DFT results

orthorhombic NbRuO₄ [Cmmm], biaxially strained by +0.5% in the (010) plane by PET-MAD-S 1.6 (machine-learned potential) => mean atomic volume 11.2 A^3/atom
cubic HfZr₂In [Fm3̄m] by GGA-PBE (remark: without LO-TO splitting) => highest Γ-point phonon frequency 166 cm⁻¹
Mo4Se5Te3 [P3m1], +2.4% biaxial strain in the (0001) plane by PBE+D3(BJ) => strain component in the direction normal to (0001) -1.005 %
cubic SiNi₃ [Pm3̄m] by r2SCAN+rVV10 (remark: doubtful: it includes the strain energy of another functional's geometry) => formation energy per atom -0.46 eV per atom; vs observed: formation enthalpy = -149.1 kJ/mol (298 K)
rocksalt ZrN [Fm3̄m] by DFT-LDA => N(E) within ~0.2 eV of E_F 0.321 states/eV per atom, average Fermi velocity 10.51 10⁵ m/s, modulus of rigidity (Hill average) 168.3 GPa, Hill-averaged Young's modulus 421.4 GPa, stiffness matrix element C11 623.1 GPa, stiffness matrix element C12 113.9 GPa; vs observed: shear modulus = 160 GPa, Young's modulus = 500 GPa (cubic), C11 = 471 GPa (295 K, neutron scattering), C12 = 88 GPa (rock salt)
cubic Rb₄SeS₄ [P4̄3m] by MACE-MPA-0 (machine-learned potential) => mean atomic volume 35.8 A^3/atom
trigonal NbW₂MoS₈ [P3m1], biaxially strained by -1.5% in the (0001) plane by GFN1-xTB (tight binding) (remark: doubtful: it relaxed to a cell whose proportions differ from the given one's by over 8%) => mean atomic volume 16.6 A^3/atom
monoclinic NiPS₃ [C2/m] by PBE0 => calculated minimum direct band gap 3.700 eV, largest atomic spin magnetic moment 1.466 μB; vs observed: band gap = 1.6 eV, ordered moment = 1.05 μB (monoclinic layered honeycomb, for Ni, quoted from earlier experiment)